Within DFT (r2SCAN), triclinic ordered ZnGe0.5Si0.5Sb1.5P0.5 (No. 1) is found to have a calculated electronic band gap of 0.5 eV.
Within hybrid DFT (HSE06), PbGe9Si2 (P3m1) is found to have a calculated electronic band gap of 0.0 eV.
Measurements on MgTiO3 (geikielite, R-3) find a band gap of 3.7 eV. Within hybrid DFT (HSE06), orthorhombic perovskite MgTiO3 is found to have a calculated electronic band gap of 4.0 eV.
Within hybrid DFT (HSE06), trigonal Ta2ZrSi2C5 (No. 156) (on the lattice of Ta2TiSi2C5) is found to have a calculated electronic band gap of 0.0 eV.
Within hybrid DFT (HSE06), tetragonal copper mercury indium selenide (CuHg2InSe4) (No. 121) is found to have a calculated electronic band gap of 0.3 eV.
monoclinic ordered MgSe0.75Te0.25 (No. 8) was studied in DD-PBE0, where its calculated electronic band gap equals 3.4 eV.
Within DFT (r2SCAN), monoclinic ordered NaGaS1.5Se0.5 (No. 5) is found to have a calculated electronic band gap of 3.0 eV.
Within hybrid DFT (HSE06), tetragonal silver zinc lead telluride (Ag2ZnPbTe4) (No. 121) (at 2 GPa) is found to have a calculated electronic band gap of 0.0 eV.
tetragonal hafnium vanadium phosphide (HfV3P2) (No. 107) (-0.75% biaxial strain in the (110) plane) was studied in r²SCAN+SOC, where its calculated electronic band gap equals 0.0 eV.
monoclinic ordered Zn0.5Hg0.5Se (No. 8) (+1% uniaxial strain along [001]) was studied in DFT (r2SCAN), where its calculated electronic band gap equals 0.4 eV.
In experiments on NaYS2 (R-3m), the band gap is 4.01 eV (doped, band edge in photoluminescence excitation). rhombohedral sodium yttrium sulfide (NaYS2) (No. 166) was studied in hybrid DFT (HSE06), where its calculated electronic band gap equals 3.3 eV.
When unstrained YInO3 (P63cm) is measured, the band gap is 3.8 eV (powder, diffuse reflectance edge). orthorhombic YInO3 (+2.25% shear strain between [001] and [010]) was studied in hybrid DFT (HSE06), where its calculated electronic band gap equals 4.3 eV.
hexagonal cadmium mercury sulfide (Cd2HgS3) (No. 186) was studied in hybrid DFT (HSE06), where its calculated electronic band gap equals 1.4 eV.
Within TPSS, tetragonal ordered KCl0.5Br0.5 (No. 123) is found to have a calculated electronic band gap of 5.1 eV.
FrLuSe2 (R-3m) (+1.6% biaxial strain in the (10-10) plane, other dimensions held) was studied in SCAN+rVV10, where its calculated electronic band gap equals 2.0 eV.
tetragonal Pb3S2Se (No. 139) was studied in HSE12, where its calculated electronic band gap equals 1.0 eV.
Within DFT-PBEsol, monoclinic Zr2Ta2CN (No. 10) is found to have a calculated electronic band gap of 0.0 eV.
Within HSE12s, tetragonal calcium scandium antimonide (CaScSb) (No. 139) is found to have a calculated electronic band gap of 0.0 eV.
ZrPt3S3Se5 (Pm) was studied in vdW-DF3-opt1, where its calculated electronic band gap equals 0.2 eV.
orthorhombic copper tin sulfide (Cu2SnS3) (No. 44) was studied in r²SCAN+D3(BJ)-ATM, where its calculated electronic band gap equals 0.0 eV.
Within PBE0+SOC, monoclinic ordered Cd0.5Zn0.5Sn0.5Ge0.5O2 (No. 6) (+1.5% shear strain between [010] and [001]) (remark: doubtful: the step to a band edge, which was taken from another method's bands, may not hold here) is found to have a calculated electronic band gap of 2.4 eV.
Within hybrid DFT (HSE06), triclinic CsSiS3 (No. 2) (-1.5% uniaxial strain along [100]) is found to have a calculated electronic band gap of 3.3 eV.
Within r²SCAN+SOC, tetragonal ordered Mg1.5Zn0.5ScAu (No. 115) is found to have a calculated electronic band gap of 0.0 eV.
hexagonal ordered In0.5Al0.5Ag3 (No. 187) was studied in LDA (VWN), where its calculated electronic band gap equals 0.0 eV.
Within DD-RSH-CAM, CsRb2LaI6 (R3) is found to have a calculated electronic band gap of 6.4 eV.
Within DFT (r2SCAN), tetragonal ordered InAs0.5P0.25Sb0.25 (No. 82) is found to have a calculated electronic band gap of 0.2 eV.
In experiments on ZnTiO3 (R-3), the band gap is 3.1 eV. Within hybrid DFT (HSE06), ecandrewsite (ZnTiO3) is found to have a calculated electronic band gap of 4.7 eV.
Measurements on unstrained GaSb (zincblende, F-43m) find a band gap of 0.67 eV (300 K). Within WC, zinc-blende GaSb (-1.2% biaxial strain in the (111) plane) is found to have a calculated electronic band gap of 0.0 eV.
rhombohedral ordered In0.6Ga0.4P0.8Sb0.2 (No. 160) (+0.8% biaxial strain in the (0001) plane) was studied in r²SCAN+D4, where its calculated electronic band gap equals 0.0 eV.
tetragonal titanium molybdenum silicide (Ti3MoSi2) (No. 123) was studied in DFT-PBEsol, where its calculated electronic band gap equals 0.0 eV.
Within evGW@r²SCAN, MgZn3S3Te (P3m1) is found to have a calculated electronic band gap of 1.8 eV.
Within DD-RSH-CAM, rhombohedral gold tantalum oxide (AuTaO3) (No. 167) (on the lattice of AgTaO3) is found to have a calculated electronic band gap of 2.6 eV.